Computed values

1. ordered Co3As0.5P0.5 (space group #5): PET-OMat-S (machine-learned potential) shear modulus (Hill average) 52.11 GPa, Young's modulus (Hill average) 142.9 GPa
2. Li2TaSbO6 (space group R3), +3% shear strain between [0001] and [11-20]: HSE06@PBE calculated band gap 4.9 eV
3. w-BN (space group P63mc), -1% biaxial strain in the (11-20) plane: PBEsol volume 6 Å³ per atom [experiment: unstrained BN (F-43m): volume 5.91 Å³/atom (diffraction)]
4. GaAs (space group F-43m), on the lattice of GaP: PBE shear modulus (Hill average) 44.62 GPa, Young's modulus (Hill average) 117.5 GPa, elastic constant C11 145.7 GPa, elastic constant C12 87.48 GPa, elastic constant C44 59.41 GPa [experiment: unstrained GaAs (F-43m): shear modulus 46.6 GPa, Young's modulus 117 GPa, C11 118.8 GPa (single crystal, 293 K, ultrasonic); unstrained GaAs (zinc blende, F-43m): C44 59.4 GPa; unstrained GaAs (zincblende, F-43m): C12 53.8 GPa (300 K, recommended value)]